First-principles data

Compound; Space group; Case; measured; Theory; Remark; Result
YNiP2; No. 119; -; -; r2SCAN; -; V/N 16.6 Å^3/atom
CsRbAgSb; No. 11; -; -; SevenNet-0+D3(BJ) (machine-learned potential); doubtful: it relaxed to a cell whose proportions differ from the given one's by over 8%; "G_Hill 7.03 GPa; VRH-averaged elastic modulus E 18.42 GPa; Poisson's ratio (Hill) 0.309; longitudinal wave velocity of the polycrystalline aggregate 2.293 km/s; polycrystalline transverse sound velocity 1.205 km/s; Debye temperature from elastic constants 118.9 K"
beta-MnB; -; ε_biax = -2% in the (100) plane; unstrained MnB (Pnma): band gap = 0 eV (a metal, no gap); PBEsol; -; calculated VBM–CBM gap 0.00 eV
zinc-blende CuO; -; +1.2% axial strain in the [110] direction; unstrained CuO (monoclinic (tenorite), C2/c): highest zone-centre phonon = 625 cm⁻¹ (powder, 300 K, Raman spectroscopy); PBEsol; without LO-TO splitting; top zone-centre optical mode 326 1/cm
Y2AlSi2; No. 71; ε_biax = -0.5% in the (001) plane; Y2AlSi2 (Immm): a = 4.05, b = 5.748, c = 8.663 Å (single crystal, single-crystal X-ray diffraction, on the paper's own axes); r2SCAN; -; "cell parameter a 4.057 Å; lattice parameter b 5.682 Å; cell length c 8.775 Å; ρ 4.285 g/cc; average nearest-neighbor distance 2.677 Å; minimum distance from Si to its nearest neighbors 2.394 Å"
In2Sb; No. 194; -; -; HISS+SOC; doubtful; density of states within about 0.2 eV of the Fermi energy 0.316 states/eV per atom
NaGeCl3; No. 161; -; -; LDA; -; hole eff. mass (directional harmonic avg.) 1.478 m_0
W2IrPt; No. 65; -; -; PBEsol; -; "density of states within about 0.2 eV of the Fermi energy 0.591 states/eV per atom; mean magnitude of the group velocity on the Fermi surface 4.775 10⁵ m/s; G_Hill 193.4 GPa; VRH-averaged elastic modulus E 489.0 GPa; unscreened plasma energy averaged over polarisation directions 6.128 eV; orientation-averaged ρλ product 9.125 10⁻¹⁶ Ω m²"
Co3Ag2Al; No. 12; -; -; PET-OMat-S (machine-learned potential); -; V/N 13.8 Å^3/atom
Sn4SSe2Te; No. 65; -; -; LDA; -; heat of formation -0.48 eV per atom
AgNi3Al4; No. 65; -; -; HSE06; without LO-TO splitting; top zone-centre optical mode 363 1/cm
Tl2SnPbSe3; No. 8; -; -; PET-MAD-S 1.6 (machine-learned potential); without LO-TO splitting; top zone-centre optical mode 170 1/cm